Simulation summary

W$_{2}$S$_{3}$Se, 2D sheet, -1% in-plane uniaxial strain perpendicular to the shortest lattice vector | DFT (PBEsol) | cell length a: 3.183 Å | b-axis length: 5.441 Å | average nearest-neighbor distance: 2.412 Å | separation of the outermost nuclei along the surface normal: 3.300 Å | shortest S–neighbor distance in the first coordination shell: 2.385 Å | longest center-to-vertex distance in the S coordination polyhedron: 2.406 Å
SnO2 [P42/nmc] | PBE+U | volume: 11.9 Å³ per atom; vs lab value: SnO2 (P42/mnm): volume 11.91 Å³/atom (diffraction)